Simulation summary

Task: estimate the DFT-r2SCAN result for GeMoCSn (space group P-4m2).
Answer: volume per atom 19.0 Å³ per atom

Q: What does N12 give for ordered Cd0.2Hg0.8Se (space group I-4)?
A: The volume per atom is 29.4 Å³ per atom.

Q: What does PET-OMAD-S (machine-learned potential) give for ordered Mg0.5Hg1.5La (space group P4/mmm)?
A: The volume per atom is 25.3 Å³ per atom.

Task: estimate the DFT (LDA) result for In4BiSb3 (space group P-43m).
Answer: volume per atom 34.5 Å³ per atom

Q: What does WC give for Cd5MgS4Se2 (space group Pmm2)?
A: The volume per atom is 25.7 Å³ per atom.

Task: estimate the r2SCAN+D4+SOC result for famatinite In0.25Ga0.75As.
Answer: volume per atom 23.8 Å³ per atom

Q: What does MACE-MPA-0 (machine-learned potential) give for SrPtP (space group P-6m2)?
A: The volume per atom is 22.1 Å³ per atom.

Q: What does DFT-r2SCAN give for SrCuNiP2 (space group I-4m2)?
A: The volume per atom is 15.8 Å³ per atom.

Q: What does HSE06+D3(BJ) give for CO2 (space group R-3c) (at 2 GPa)?
A: The volume per atom is 12.8 Å³ per atom.
As measured, CO2 (Pa-3) at ambient pressure has a volume of 14.82 Å³/atom (150 K, diffraction).

Task: estimate the PET-OMat-S (machine-learned potential) result for Pt3Pd (space group Cmmm).
Answer: volume per atom 15.5 Å³ per atom

Task: estimate the r2SCAN+D3(BJ) result for Cu2SnGeO6 (space group Pmm2) (remark: not the ground state).
Answer: volume per atom 11.9 Å³ per atom

Q: What does PET-OMat-S (machine-learned potential) give for Mn3Pt2 (space group P4/mmm) (remark: not the ground state)?
A: The volume per atom is 14.6 Å³ per atom.